First-principles data

At the DD-r2SCANH level, Li6Au2IBr3 in #5 shows a calculated band gap of 3.50 eV.
According to PET-OMat-S (machine-learned potential), Ti2CoRuPt2Al2 in C222 (remark: doubtful: it relaxed to a cell whose proportions differ from the given one's by over 8%) has a polycrystalline transverse sound velocity of 2.680 km/s and a θD from elastic constants of 368.6 K.
At the HSE06 hybrid DFT level, WZr3C4 in Amm2 shows a heat of formation of -0.15 eV atom⁻¹.
At the PBEsol+D3(BJ) level, Al3PAs2 in #119 shows a C13 of 63.06 GPa, a C33 of 117.0 GPa, a C44 of 54.20 GPa, a ν_VRH of 0.283, a Vickers hardness (empirical model) of 6.250 GPa and a longitudinal acoustic velocity (polycrystalline average) of 6.377 km/s.
According to MACE-MPA-0 (machine-learned potential), Cr6AlGe in #200 has an atomic volume of 12.1 Å³ per atom.
According to PET-OMAD-S (machine-learned potential), In5NP3As in #44 has a θD from elastic constants of 281.0 K.
According to r2SCAN meta-GGA, Ru2PtAl3 in #65 (at p = 1.5 GPa) has an atomic volume of 13.4 Å³ per atom.
According to HSE06 hybrid DFT, Sr2WO5 in #15 (under biaxial strain of -2.4% in the (001) plane) has a largest W–ligand distance in the first coordination shell of 1.979 Å and a strain component in the direction normal to (001) of 1.311 %.
At the HSE06 hybrid DFT level, gurimite (Ba3V2O8) (-1.5% biaxial strain in (0001), no Poisson relaxation) shows a calculated minimum direct band gap of 5.695 eV, a strain energy Es of 3.687 meV/atom and a mean in-plane normal stress in the tension-positive convention of -2.566 GPa. When unstrained Ba3V2O8 (R-3m) is measured, the band gap is 3.8 eV (powder, diffuse reflectance).
According to r2SCAN meta-GGA, ZrPtGa in P63/mmc (+1.5% uniaxial strain along [11-20]) has a lowest optical phonon frequency at Γ (imaginary shown as negative) of 47.23 1/cm.
At the MACE-MPA-0 (machine-learned potential) level, CaPdAl6 in #123 (-2.4% biaxial strain in (001), no Poisson relaxation) shows a lowest optical phonon frequency at Γ (imaginary shown as negative) of 103.9 1/cm.
At the OFR2 level, WOBr3 in C2/m (-1% uniaxial strain along [100]) shows a density of states within about 0.2 eV of the Fermi energy of 0.927 states/eV per atom.
At the EAM (force field) level, AgCu2Al in #139 shows a C44 of 51.43 GPa and a ν_VRH of 0.370.
According to evGW@r2SCAN, ordered Sr0.5Ca0.5O in #141 has a calculated minimum direct band gap of 6.418 eV.
According to PET-OMat-S (machine-learned potential), ZrTaAlC in #186 has a polycrystalline shear modulus in the Voigt-Reuss-Hill approximation of 100.1 GPa, a VRH Young's modulus of 244.9 GPa, a C11 of 274.6 GPa, a C12 of 81.07 GPa, a C13 of 86.03 GPa and a C33 of 273.6 GPa.
At the r2SCAN+D3(BJ) level, SnPtS3Se in #8 (+3% [001] uniaxial strain, lateral dimensions fixed) shows a mean nearest-neighbor separation of 2.459 Å, a shortest bond length from Sn to its first coordination sphere of 2.568 Å and a largest Sn–ligand distance in the first coordination shell of 2.676 Å.
At the N12-SX level, BiSeO in #139 (at p = 6 GPa) shows a calculated minimum direct band gap of 1.450 eV.
At the rev-vdW-DF2 level, SrCu2Te2 in #139 (uniaxially strained by +1.2% along [100]) (remark: without LO-TO splitting) shows a highest Γ-point phonon frequency of 141 1/cm.
At the r2SCAN meta-GGA level, BaSrCdCl6 in Imm2 shows a heat of formation of -2.29 eV atom⁻¹.
According to r2SCAN meta-GGA, Ti3Mo2Rh in #123 has a ρ_calc of 7.916 g/cm3, a mean nearest-neighbor separation of 2.707 Å, a cell parameter a of 3.118 Å, a unit-cell edge length c of 9.460 Å and a mean Rh-site bond distance (CN = 14) of 2.888 Å.
At the HLE17 level, AgF2H in P63/mmc (+3% shear strain between [1-100] and [0001]) shows a calculated band gap of 3.94 eV.
At the rVV10 level, ZnSe2C2O6F6 in #148 shows a calculated band gap of 2.95 eV.
According to r2SCAN meta-GGA, NaN3 in #166 has an atomic volume of 14.3 Å³ per atom.
According to DFT-LDA, SrCaNCl in #166 has an electron band mass of 0.55 m_0.